## Se10 Sn4 Ti1 (P-3m1), neutral vacant selenium site (Vac_Se) (site 5 of 5), 45-atom host supercell
r2SCAN+D3(BJ) results
average nearest-neighbor outward relaxation at the defect site: 0.055 Å
displacement d_max of the most displaced host atom: 0.588 Å

## Ag2Sn (P-62m)
hybrid DFT (HSE06) results
mean density of states in a window of roughly ±0.4 eV centred on E_F: 0.267 states/eV per atom

## HfMoN (P4/nmm), (110) surface, 9.0 Å film
MACE-MPA-0 (machine-learned potential) results
surface energy: 2.00 J/m²

## Al1 Ga3 Se1 Te5 (Cm)
DFT (r2SCAN) results
harmonic average of the effective mass of holes over crystal directions: 0.719 m₀

## N4 Ta1 Zr3 (R-3m), neutral vacant nitrogen site (Vac_N) (next to 6 Zr), relative to the pure elements, supercell of 32 atoms
DFT (PBEsol) results
defect formation enthalpy ΔH_f: 3.42 eV

## O3 Pt1 Sr1 (1 1 0) (Cmcm), 6.1 Å thick film
DFT (r2SCAN) results
average nearest-neighbor distance ⟨d_NN⟩: 2.031 Å
slab thickness between the outermost nuclei: 5.361 Å
separation of the closest pair of atoms: 1.861 Å

## Co6 Ta3 W1 (P1)
DFT (r2SCAN) results
mean density of states in a window of roughly ±0.4 eV centred on E_F: 0.821 states/eV per atom
energy of mixing ΔE_mix (reference states: Ta2Co3 and W2Co3, both in space group Fdd2): -3.835 meV per atom

## ZnAl2Te4 (zinc aluminum telluride) (P-42m), indium dopant on a zinc site (In_Zn), sublattice concentration 1/4
WC results
remark: doubtful
net spin magnetization integrated over the cell: 0.319 μ_B
highest spin magnetic moment among all atomic sites: 0.047 μ_B

## Ag1 Cu7 (Cmmm), neutral interstitial carbon atom (C_i), 32-atom host supercell
BEEF-vdW results
mean density of states in a window of roughly ±0.4 eV centred on E_F: 0.295 states/eV per atom

## Al2 In1 N6 Sc3 (C2/m), neutral vacant scandium site (Vac_Sc) (site 2 of 2), 36-atom host supercell
BEEF-vdW results
remark: doubtful: the moment doesn't fit the electron count, so bands are partly filled on this k-mesh
theoretical widest gap in the density of states around E_F: 1.272 eV
theoretical E_gap (HOMO-LUMO): 0.000 eV

## Ag3 Ga1 In2 Se6 (C2)
DFT (r2SCAN) results
E_form: -0.53 eV per atom

## As2 Ga5 P3 (1 0 0) (Imm2), 3.9 Å thick film
DFT (PBEsol) results
electron affinity χ: 3.75 eV

## WCuAl (P3112), (11-20) surface, 8.8 Å film
DFT (PBEsol) results
WF: 4.49 eV

## As1 N2 P1 V4 (P-6m2), carbon dopant on a nitrogen site (C_N), sublattice concentration 1/8
DFT (PBEsol) results
mean density of states in a window of roughly ±0.4 eV centred on E_F: 0.675 states/eV per atom

## Sr2Pd3ZnSi4 (P-4m2)
PET-OMat-S (machine-learned potential) results
E_form: -0.61 eV per atom

## Al2 Ca1 Zn2 (1 1 0) (P4/nmm), 4.1 Å thick film
DFT (r2SCAN) results
surface energy: 1.04 J/m²

## Al1 As3 In4 Sb2 (R3m)
DFT (PBEsol) results
lowest zone-centre optic mode frequency (negative when imaginary): 26.70 cm⁻¹

## BeZnS2, (010) film, about 12 Å thick ({10-10} on the underlying hexagonal axes), with Te for the outermost S
WC results
IP: 4.29 eV

## FeSi-type OsSi (P213)
DFT (PBEsol) results
atomic volume: 13.4 Å³/atom
observed: volume 13.22 Å³/atom (diffraction)

## Sc4AsS3 (I4/mmm), (100) surface, 7.8 Å film
WC results
remark: doubtful
mean density of states in a window of roughly ±0.2 eV centred on E_F: 0.487 states/eV per atom

## Cd1 Te4 Zn3 (11-20) (R3m), 10.9 Å thick film
HISS results
electron affinity χ: 3.26 eV

## WC-type ruthenium monoboride, nickel dopant on a ruthenium site (Ni_Ru), sublattice concentration 1/18
r2SCAN+rVV10 results
energy of substitution: 1.42 eV

## Ca2 Sn1 Te3 (10-10) (P-3m1), 11.6 Å thick film
r2SCAN+SOC results
IP: 3.73 eV

## Br6 Cs2 Mn1, slab cut parallel to the (111) plane, slab thickness of about 12 Å, indexed in the ordered cell, Cs atoms nearest the surface replaced with K
DFT-LDA results
net magnetic moment μ: 0.33 μB/atom

## In2 La1 Mg1 Pd4 (11-20) (R-3m), 4.5 Å thick film
hybrid DFT (HSE06) results
remark: doubtful: it includes the strain energy of another functional's geometry
surface energy: 0.98 J/m²

## GaAl3N2Sb2 (Cmm2), Se substituting for Sb, 1 in 8
DFT (r2SCAN) results
mean density of states in a window of roughly ±0.4 eV centred on E_F: 0.203 states/eV per atom

## Cu1 Mg1 Sb1 (10-10) (P63mc), 11.2 Å thick film
hybrid DFT (HSE06) results
mean density of states in a window of roughly ±0.2 eV centred on E_F: 0.118 states/eV per atom

## C2 N3 V1 Zr4 (Imm2), neutral vacant nitrogen site (Va_N) (site 1 of 3), relative to the pure elements, supercell of 30 atoms
DFT (r2SCAN) results
defect formation enthalpy ΔH_f: 2.71 eV

## Ge4Sn5SiC6 (Cm)
DFT (r2SCAN) results
atomic volume: 17.0 Å³/atom

## Ba1 Co2 S3 (Cmcm), selenium dopant on a sulfur site (Se_S) (4-fold site), sublattice concentration 1/12
BEEF-vdW results
remark: doubtful: it includes the strain energy of another functional's geometry
energy of substitution: 0.63 eV

## Ni1 Ru1 Sc2 (1 1 0) (P4/mmm), 6.7 Å thick film
DFT (PBEsol) results
surface energy: 1.99 J/m²

## Al2 Cu9 Ge1 (P4/mmm), neutral germanium on the copper site (Ge_Cu) (site 2 of 4), relative to the pure elements, supercell of 48 atoms
r2SCAN+D3(BJ) results
defect formation enthalpy ΔH_f: 0.85 eV